DFT-PBE predicts that Sn substituting for Ge in a sheet of Al2PbGeI2 (1 in 4) has a unit-cell parameter a of 4.093 angstrom, a z_max − z_min of the atomic positions of 8.826 angstrom, an average of the 6 shortest interatomic distances from the doping site of 2.953 angstrom and a relative change in area per atom of 1.108 %.
DFT-PBEsol gives a two-dimensional crystal of Zr4Se4TeS3 (remark: doubtful) an electron affinity of 5.25 eV.
DFT-PBEsol gives a (001) film of CrO2 (about 7 Å thick, with Se for the outermost O) a net magnetic moment μ of 0.68 μB/atom.
DFT-r2SCAN gives ZrPtSiGe in Pmm2, #25 (remark: doubtful: it includes the strain energy of another functional's geometry) a ΔHf of -0.63 eV/atom.
DFT-PBE predicts that C_{Si}^{×} in 2H-silicon carbide in P63mc, #186 (48-atom supercell) has a mean outward relaxation of the nearest neighbours around the defect of -0.216 angstrom and a maximum atomic displacement in the host lattice of 0.222 angstrom.
r²SCAN+rVV10 predicts that Mn_{Cu} in chalcostibite copper antimony disulfide (substitution level 1/8) (remark: doubtful: the moment doesn't fit the electron count, so bands are partly filled on this k-mesh) has a cell spin magnetic moment of 4.986 Bohr magnetons and a largest atomic spin magnetic moment of 4.083 Bohr magnetons.
PET-MAD-S 1.6 (machine-learned potential) predicts that the (111) surface of L12 ScIn3 (5.1-Å-thick slab) has a surface energy of 0.78 J m⁻².
HSE06@PBE predicts that the (11-20) surface of Li2TaNbO6 in R-3, #148 (10.4-Å-thick slab) has an ionisation energy of 8.02 eV.
TPSS predicts that the (10-10) surface of Mo3InSe3 in P63/m, #176 (15.2-Å-thick slab) (remark: doubtful) has a vacuum work function of 3.90 eV.
DFT-PBEsol gives cesium nickel trichloride (CsNiCl3) in P63/mmc, #194 a calculated largest energy gap near the Fermi level of 2.553 eV and a calculated HOMO-LUMO gap of 0.931 eV. As measured, it has an optical gap of 3.51 eV (powder, diffuse reflectance).
DFT-PBEsol predicts that the (110) surface of L10 PtFe in P4/mmm (5.7 Å film) has a vacuum work function of 5.13 eV.
HSE06@PBE gives the (11-20) surface of MgZnO2 in P3m1, #156 (9.8-Å-thick slab) a calculated minimum direct band gap of 3.870 eV. Experimentally, MgZnO2 (alloy, P63mc) has a band gap of 4.5 eV (film).
DFT-PBE gives Sn substituting for Sb in CsMnSb in P4/nmm (1 in 8) (remark: doubtful) a cell spin magnetic moment of 0.004 Bohr magnetons and a largest atomic spin magnetic moment of 4.413 Bohr magnetons.
DFT-PBEsol gives silicon (Si) a longitudinal wave speed cL in a polycrystal of 8.697 km/s, a polycrystalline transverse sound velocity of 5.140 km/s and a Debye temperature from elastic constants of 623.2 K. As measured, it has a longitudinal speed of sound of 9 km/s (anisotropic), a transverse speed of sound of 5.41 km/s and a Debye temperature of 645 K (cubic, single crystal).
DFT-PBEsol predicts that LiCaP in P-62m, #189 has a volume of 18.8 Å3/atom.
rVV10 gives a two-dimensional crystal of B2CTe in R3m, #160 (2 ML) (remark: doubtful) a vacuum work function of 4.37 eV.
DFT-PBEsol predicts that the (110) surface of thortveitite-type indium germanate (16.0-Å-thick slab) has an electron affinity of 5.88 eV.
PW91 gives a thin (100)-oriented layer of Fe2Ni3 (t_film ≈ 7 Å, surface ∥ parent {211}_cubic, outermost Fe → Pt) a net magnetic moment μ of 0.99 μB/atom.
r²SCAN+D3(BJ)-ATM gives ZrTa2C3 in P21/m, #11 a density of states N(E) averaged over approximately EF ± 0.4 eV of 0.268 states/eV per atom.
DFT (LDA) predicts that a two-dimensional crystal of titanium(IV) sulfide (TiS2) in P-3m1, #164 (3 ML) has an energy of cleavage of 0.42 J m⁻².
DFT-PBEsol gives the (001) surface of TiNbN2 in I41/amd, #141 (6.4-Å-thick slab) a surface energy of 1.48 J m⁻².
DFT-r2SCAN predicts that the (11-20) surface of Ga5PAs4 in R3m (4.0 Å film) (remark: doubtful: it includes the strain energy of another functional's geometry) has a surface energy of 0.57 J m⁻².
DFT-PBEsol gives Nb_{Ti} (next to 6 C) in Zr2Ti2C3N in R3m, #160 (Nb doping level: 25%) a density of states N(E) averaged over approximately EF ± 0.4 eV of 0.248 states/eV per atom.
DFT (LDA) gives the (110) surface of gallium antimonide (GaSb) (17.1-Å-thick slab) an electron affinity of 4.29 eV. Experimentally, it has an electron affinity of 4.06 eV (single crystal, (110) face, photoelectric threshold minus gap).
DFT-r2SCAN predicts that the (11-20) surface of ZrTiNbN3 in P3m1, #156 (7.7-Å-thick slab) (remark: doubtful: it includes the strain energy of another functional's geometry) has a surface energy of 2.61 J m⁻².
HSE03 predicts that a two-dimensional crystal of BiSbTe3 has a calculated largest energy gap near the Fermi level of 1.016 eV and a calculated HOMO-LUMO gap of 1.016 eV.
rev-vdW-DF2 gives Hf substituting for Sc in LiSc2Ga2 in P4/mbm (1 in 12) a density of states N(E) averaged over approximately EF ± 0.4 eV of 0.733 states/eV per atom.
DFT-r2SCAN predicts that V_{N}^{×} (site 2 of 8) in Si3Ge3N8 in Pm, #6 (28-atom cell, μi = μi(pure element)) (remark: doubtful) has a ΔEf of 4.69 eV.
HSEsol gives Sc3InN4 in Cmmm, #65 a calculated largest energy gap near the Fermi level of 1.785 eV and a calculated HOMO-LUMO gap of 1.785 eV.
DFT-r2SCAN predicts that Ge_{Se}^{×} in ThGeSe in I4/mmm, #139 (30-atom supercell) has a mean outward relaxation of the nearest neighbours around the defect of 0.022 angstrom and a maximum atomic displacement in the host lattice of 0.043 angstrom.
AM05 predicts that HfZrTiN3 in P3m1, #156 has a density of states N(E) averaged over approximately EF ± 0.4 eV of 0.362 states/eV per atom.
vdW-DF2 gives La_{Ba} in Ba2CaIrO6 in Fm-3m, #225 (substitution level 1/6) (remark: doubtful) a density of states N(E) averaged over approximately EF ± 0.4 eV of 0.666 states/eV per atom.